DFT results

In the lab, MnF2 (P42/mnm) shows a density of 3.98 g/cm³ (given as specific gravity). In the lab, MnF2 (rutile, P42/mnm) shows a band gap of 9.0 eV. According to DFT-HSE06, MnF2 in Fd-3m has a calculated direct band gap of 5.29 eV and a crystallographic density Dx of 1.60 g/cm^3. According to DFT-HSE06, Be₇Mg₅As₈ in P4̄2m, #111 has a calculated direct band gap of 1.67 eV. At the r2SCANh level, ReInBaO₆ in P3̄1c, #163 shows a calculated direct band gap of 2.77 eV and a crystallographic density Dx of 6.23 g/cm^3. According to DFT-HSE06, PdMg₂O₄ in Imma, #74 has a calculated direct band gap of 2.53 eV. According to DFT-r2SCAN, IrAlO₃ in P6₃/mmc, #194 has a calculated direct band gap of 2.69 eV. According to DFT-HSE06, SrSiF6 in R-3 has a calculated direct band gap of 10.10 eV. According to DFT-HSE06, MoB₂O₆ in C2, #5 has a calculated direct band gap of 5.47 eV. According to r2SCAN+rVV10, ZrMn₃S₅ in C2/m, #12 has a calculated direct band gap of 0.42 eV. At the r2SCAN+rVV10 level, Cu₅YS₄ in P2₁/c, #14 shows a calculated direct band gap of 1.42 eV. At the DFT-HSE06 level, BaSrTc2O6 in P63/mmc shows a calculated direct band gap of 3.04 eV, a crystallographic density Dx of 6.42 g/cm^3 and a formation energy ΔEcp relative to the most competing phases of 52 meV per atom. At the r2SCAN+U level, Ga₂MnSrO₆ in Pnma, #62 shows a calculated direct band gap of 2.07 eV. When B2O3 (amorphous) is measured, the density is 1812 kg/m³ (298 K). At the r2SCANh level, B₂O₃ (boron oxide) in P6₁, #169 shows a calculated direct band gap of 9.38 eV, a crystallographic density Dx of 3.24 g/cm^3 and a formation energy ΔEcp relative to the most competing phases of 81 meV per atom. According to r2SCAN+U+rVV10, PdFeBi₂O₆ in P1̄, #2 has a calculated direct band gap of 1.29 eV. At the DFT-HSE06 level, Be₆P₃N in P1, #1 shows a calculated direct band gap of 1.59 eV. At the DFT-r2SCAN level, KCN (potassium cyanide) in Cc, #9 shows a calculated direct band gap of 5.71 eV. According to DFT-r2SCAN, Nb₂ScZnN₅ in Cm, #8 has a calculated direct band gap of 1.46 eV. At the DFT-r2SCAN level, AlGaPtO₅ in P6₃mc, #186 shows a calculated direct band gap of 1.94 eV. At the DFT-HSE06 level, TiCuLa₂O₆ in P2₁/c, #14 shows a calculated direct band gap of 3.33 eV, a crystallographic density Dx of 6.56 g/cm^3 and a formation energy ΔEcp relative to the most competing phases of 37 meV per atom. According to DFT-HSE06, BaZr(BO₃)₂ (barium zirconium borate) in R3̄, #148 has a calculated direct band gap of 6.06 eV. According to DFT-r2SCAN, IrCa₂O₄ in Pbam, #55 has a calculated direct band gap of 0.39 eV. According to DFT-HSE06, Mg₂SiB₄₈C₂ in C222, #21 has a calculated direct band gap of 2.41 eV. According to DFT-r2SCAN, AlPO4 in P-6m2 has a calculated direct band gap of 3.53 eV. According to r2SCAN+rVV10, AcAs in Fm3̄m, #225 has a calculated direct band gap of 0.48 eV. Measurements on SrTe (Fm-3m) find a smallest direct gap of 3.6 eV (optical spectroscopy). According to DFT-HSE06, rock-salt strontium telluride has a calculated direct band gap of 3.29 eV. In the lab, AlN (P63mc) shows a band gap of 6.2 eV (adamantine, 300 K). At the DFT-HSE06 level, wurtzite aluminum nitride in P6₃mc, #186 shows a calculated direct band gap of 5.60 eV. According to r2SCAN+rVV10, MgMo2Se7 in P21 has a calculated direct band gap of 1.16 eV. At the DFT-r2SCAN level, AlMo2N5 in P-1 shows a calculated direct band gap of 0.37 eV. According to DFT-HSE06, SnGaInO₅ in P2/m, #10 has a calculated direct band gap of 3.26 eV. According to DFT-HSE06, NdS₂ (neodymium disulfide) in P2₁/c, #14 (remark: 4f levels left out) has a calculated direct band gap of 1.68 eV. At the DFT-HSE06 level, HgRb₂P in R3̄m, #166 shows a calculated direct band gap of 2.01 eV and a calculated band gap including spin-orbit coupling of 1.79 eV. According to DFT-HSE06, LiScO2 in I41/amd has a calculated direct band gap of 5.86 eV, a crystallographic density Dx of 3.43 g/cm^3 and a formation energy ΔEcp relative to the most competing phases of -62 meV per atom. At the DFT-r2SCAN level, Re₂MoNaO₆ in P1̄, #2 shows a calculated direct band gap of 0.81 eV.